Computed values

formula  space group  experimental value  method  V/N [Å³ per atom]
Zr₃Sn  Pm-3m  Zr3Sn (Pm-3n): volume 22.31 Å³/atom (diffraction)  MS2  21.9